DFT results

Task: estimate the PET-MAD-S 1.6 (machine-learned potential) result for Y₂Sc₂InN₅ [I4/mmm].
Answer: E_form -1.63 eV per atom

In experiments on Li3As (P63/mmc), the formation enthalpy is -340 kJ/mol.
Task: estimate the TPSS result for Li3As [Fm-3m] (remark: doubtful: it includes the strain energy of another functional's geometry).
Answer: E_form -0.74 eV per atom

Q: What does PBEsol give for ordered TlBr₀.₂₅Cl₀.₇₅ [Pm3̄m]?
A: The E_form is -0.93 eV per atom.

Q: What does r²SCAN+rVV10 give for TiVO₄ [P4̄2₁m] (remark: doubtful: it includes the strain energy of another functional's geometry)?
A: The E_form is -3.00 eV per atom.

Q: What does LDA give for CdSiCTe [R3m] (remark: doubtful: it includes the strain energy of another functional's geometry)?
A: The E_form is 0.68 eV per atom.

Task: estimate the PET-OMat-S (machine-learned potential) result for Hf5ZrN6 [P-6m2].
Answer: E_form -1.77 eV per atom

Task: estimate the PBE result for TiRuV₄W₂O₂₀ [Pm].
Answer: E_form -2.09 eV per atom

Task: estimate the PET-OMat-S (machine-learned potential) result for TiAu3 [I4/mmm].
Answer: E_form -0.32 eV per atom

Task: estimate the WC result for Bi2Sb2Se3Te3 [Pm] (remark: doubtful: it includes the strain energy of another functional's geometry).
Answer: E_form -0.21 eV per atom

Task: estimate the WC result for AlNbO₄ [Cmc2₁] (remark: doubtful: it includes the strain energy of another functional's geometry).
Answer: E_form -2.69 eV per atom

Task: estimate the PBEsol result for Ti3Co [Pm-3m].
Answer: E_form -0.02 eV per atom

Task: estimate the LDA result for HfZrO4 [C2/m] (remark: doubtful: it includes the strain energy of another functional's geometry).
Answer: E_form -3.86 eV per atom

Task: estimate the PBE result for GaAlSb2 [R3m].
Answer: E_form -0.17 eV per atom

Task: estimate the SevenNet-l3i5 (machine-learned potential) result for PtSn₄ [Ccce].
Answer: E_form -0.29 eV per atom

When MoS2 (P63/mmc) is measured, the formation enthalpy is -276 kJ/mol.
Q: What does LDA give for rhombohedral MoS₂ (remark: doubtful: it includes the strain energy of another functional's geometry)?
A: The E_form is -1.09 eV per atom.

Q: What does PBE give for 3R-NbSe₂ [R3m] (remark: doubtful: it includes the strain energy of another functional's geometry)?
A: The E_form is -0.82 eV per atom.

As measured, Li2SeO4 (R-3) has a formation enthalpy of -1127.7 kJ/mol (single crystal, 298.15 K, solution calorimetry).
Task: estimate the SevenNet-0 (machine-learned potential) result for Li2SeO4 [Cmcm].
Answer: E_form -1.42 eV per atom

Q: What does MACE-MPA-0+D3(BJ) (machine-learned potential) give for NbP [I41md]?
A: The E_form is -1.07 eV per atom.

Q: What does r²SCAN+rVV10 give for Mg2SiGeAs4 [I-4]?
A: The E_form is -0.38 eV per atom.

Q: What does MACE-MPA-0 (machine-learned potential) give for PdNiSi₂ [Pmn2₁]?
A: The E_form is -0.49 eV per atom.

Task: estimate the LDA result for Al₅PAs₃Sb [R3m] (remark: doubtful: it includes the strain energy of another functional's geometry).
Answer: E_form -0.41 eV per atom

Q: What does PBE give for spinel ZnCr₂S₄?
A: The E_form is -0.77 eV per atom.

Q: What does PET-MAD-S 1.6 (machine-learned potential) give for ordered Al₀.₇₅Ga₀.₂₅As [P4̄3m]?
A: The E_form is -0.57 eV per atom.

Task: estimate the PBEsol result for Ta₃TiZn₂Si₂ [Fmm2].
Answer: E_form -0.23 eV per atom